hcp Ca by PBEsol -> volume per atom 41 Å³/atom [lab value: Ca (Fm-3m): volume = 43.93 Å³/atom (298 K, diffraction)]
SrCu2Al (R-3m) by r2SCAN -> lowest zone-centre optic mode frequency (negative when imaginary) 74.59 cm⁻¹
hexagonal IrCuAl2 (P-6m2, No. 187), using the NiCuAl2 cell parameters by r2SCAN (remark: doubtful) -> average Fermi velocity 5.636 10⁵ m/s
orthorhombic TaCr2N (Cmmm, No. 65) by MACE-MPA-0 (machine-learned potential) -> volume per atom 12 Å³/atom
Mg3Zn2Ag3 (P-62m) by HSE06 (remark: doubtful: it includes the strain energy of another functional's geometry) -> formation enthalpy -0.1 eV per atom
monoclinic ordered InP0.8Sb0.2 (Cm, No. 8), uniaxial strain ∥ [100]: +3%, transverse dimensions constant by r2SCAN -> calculated Eg (direct) 0.168 eV
NbSi3CGe3 (R3m) by PBEsol -> elastic stiffness coefficient c33 174.0 GPa, elastic stiffness coefficient c44 26.75 GPa, VRH Poisson's ratio 0.333, longitudinal sound velocity vl (polycrystalline) 5.761 km s⁻¹, isotropic aggregate VS 2.882 km s⁻¹, Debye temperature from elastic constants 363.1 K
CdMgSe2 (Pmc21) by HSE12s -> calculated band-gap energy 2.6 eV
orthorhombic Ir6Zn3ZrAl2 (Immm, No. 71) by HSE06 -> near-Fermi-level density of states (DOS, window half-width ≈ 0.4 eV) 0.176 states/eV per atom
hexagonal TiRuGa (P-62m, No. 189) by LDA -> calculated band-gap energy 0.0 eV
trigonal Be8SeO7 (P3m1, No. 156) by r2SCAN -> mean phonon thermal conductivity κph at a temperature of 300 K 15.01 W m-1 K-1, phonon thermal conductivity κph in the plane normal to c at room temperature 13.55 W m-1 K-1, lattice thermal conductivity parallel to c (300 K) 17.93 W m-1 K-1, κl,avg (300 K, no isotope scattering) 15.38 W m-1 K-1
trigonal ordered Mg0.5Hg0.5S0.75Se0.25 (P3m1, No. 156) by HSE06 -> calculated band-gap energy 1.2 eV